N3TaZr in C2/m
functional: r²SCAN
net magnetic moment μ: 0.00 μB per atom

BiBO3 in R-3c
functional: an optimally tuned hybrid (PBE-based)
tuned short-range exact-exchange admixture: 26.3 %
WF spread Ω for the orbital used to tune the hybrid: 0.97 Å²

AcO6SiTa in P312
functional: r²SCAN
remark: without LO-TO splitting
maximum zone-center phonon frequency (no LO-TO splitting): 794 cm^-1

CuSnY in P63mc
functional: GGA-PBEsol
electrical resistivity at 300 K: 21.8 μΩ·cm

Ca2TiO4 in Pmc21
functional: DD-r²SCANH
theoretical E_gap: 4.84 eV

SiO(SO4) in C2/c
functional: r²SCAN+rVV10
minimum optical vibrational frequency: 67 cm^-1
top of the phonon spectrum at Γ with the LO–TO correction applied: 1291 cm^-1
total bandwidth of hyperbolic dispersion: 468 cm^-1
lowest polar transverse optical phonon frequency ωTO: 180 cm^-1

BeNiSi in F-43m
functional: r²SCAN, from the optical spectrum
plasma frequency ωp of the free electrons: 8.75 eV

Cu4Li3Se4 in C2/m
functional: r²SCAN+rVV10
net magnetic moment μ: 0.00 μB per atom

AlPS4Zn4 in I-4
functional: r²SCAN
E_form: -0.91 eV/atom

GeSrTl in P3m1
functional: r²SCAN
volume: 29.2 A^3/atom

HgMo3Te2Se4 in P-6m2
functional: HSE06 with spin-orbit coupling
theoretical E_gap: 1.02 eV

ordered Mg0.5Hg0.5O in R-3m
functional: r²SCAN+rVV10
volume: 13.1 A^3/atom

Ba2Pt4SSb2 in P-3m1
functional: GGA-PBEsol
density ρ: 10.36 g/cc
DOS at EF: 0.26 per eV per atom

ScTl in Pm-3m
functional: PET-OMAD, quasi-harmonic to first order (on a structure that the potential relaxed and DFT didn't)
orientationally averaged coefficient of linear thermal expansion α at 300 K from a machine-learned interatomic potential: 18.5 10⁻⁶/K
average Grüneisen parameter at 300 K from a machine-learning potential: 2.07
MLIP-predicted coefficient of thermal expansion αa at 300 K: 18.5 10⁻⁶/K
linear thermal expansion coefficient along the b axis at 300 K from a machine-learned potential: 18.5 10⁻⁶/K
axial thermal expansivity (1/c)(dc/dT) at 300 K from an ML potential: 18.5 10⁻⁶/K

α-FeNaO2 in R-3m
functional: r²SCAN+U
net magnetic moment μ: 0.00 μB per atom
experimental value: saturation moment per atom 1.25 μB (in a saturating field, pulsed-field magnetization to 25 T)

I2O15Sb2Te in R3c
functional: r²SCAN+rVV10
density ρ: 6.28 g/cc
decomposition energy (negative if stable): 32 meV atom⁻¹
E_coh: 3.49 eV/atom

Li4Sr3Ge2As2 in Immm
functional: r²SCAN+rVV10
theoretical Eg^dir: 0.30 eV

Cs4MgBr6 in R-3c
functional: r²SCAN
net magnetic moment μ: 0.00 μB per atom

BLiO2 in Pnma
functional: HSE
theoretical Eg^dir: 7.04 eV
experimental value: BLiO2 (P21/c): optical gap 7.56 eV (vacuum-UV transmission cutoff)

LiGaH4 in I-42m
functional: r²SCAN+rVV10
G: 10.9 GPa
modulus of elasticity in tension: 27.5 GPa

SnTaNF4 in P4
functional: HSE
theoretical E_gap: 3.06 eV

perovskite CaH3Ni
functional: r²SCAN, harmonic
lowest Γ-point optical phonon frequency (r2SCAN, negative if imaginary): 197 cm^-1
highest q = 0 phonon frequency from the analytic part of the r2SCAN dynamical matrix: 1179 cm^-1
ω_min at cell-doubling q-points (r2SCAN, negative if imaginary): 136 cm^-1
largest imaginary phonon frequency (r2SCAN, given as negative, 0 if none): 0 cm^-1
r²SCAN maximum phonon frequency ω_max: 1271 cm^-1
first moment of the normalized r2SCAN phonon density of states: 649 cm^-1

Au2BaSe2 in I41/amd
functional: r²SCAN
net magnetic moment μ: 0.00 μB per atom

Heusler Ga2IrLi
functional: phonons alone in PBEsol, at 300 K
electron mean free path λ (300 K): 5.3 nm

ordered Hg0.2Zn0.8Te in Imm2
functional: r²SCAN+rVV10
density ρ: 6.23 g/cc
decomposition energy (negative if stable): 6 meV atom⁻¹
E_coh: 2.45 eV/atom

BrNbO2 in P21/m
functional: derived from a calculation of effective masses (r²SCAN on HSE06+D3's structure, without spin-orbit coupling)
average in-plane electron effective mass (r2SCAN): 0.52 mₑ

CuSiSr in P63/mmc
functional: r²SCAN, from the Fermi surface
average plasma frequency: 4.88 eV

In2MgNa in P4/nmm
functional: GGA-PBEsol
electrical resistivity at 300 K: 11.4 μΩ·cm

MgHf2N3 in P-3m1
functional: r²SCAN+rVV10
net magnetic moment μ: 0.00 μB per atom

KIO3 in Pna21
functional: r²SCAN
hydrostatic piezoelectric coefficient dh: 11.3 pC/N
minimum principal piezoelectric strain coefficient for a field along the polar axis: -17.1 pC/N
largest shear component of the piezoelectric tensor dij: 28.8 pC/N
max. thickness-shear k²: 11.1 %

Ge2KRh2 in I4/mmm
functional: GGA-PBEsol
density ρ: 6.73 g/cc
DOS at EF: 0.37 per eV per atom

Al12O21Sr8Te2 in Cm
functional: r²SCAN with independent particles and HSE06's gap, where absorption reaches 1 per μm
remark: by direct transitions alone, 0.18 eV above the indirect gap
threshold energy hν for an absorption coefficient of 1 per micron: 2.25 eV